First-principles data

A two-dimensional (2D) nanosheet of arsenic was studied in r²SCAN (remark: doubtful: it relaxed to a cell whose proportions differ from the given one's by over 8%), where its EA equals 3.8 eV.

Within GGA-PBEsol, β-MoSi2 (P6222) (+2.4% biaxial strain in the (0001) plane) (remark: without LO-TO splitting) is found to have a highest optical phonon frequency at Γ of 418 cm⁻¹. In experiments on unstrained MoSi2 (I4/mmm), the highest zone-centre phonon is 440 cm⁻¹ (Raman scattering).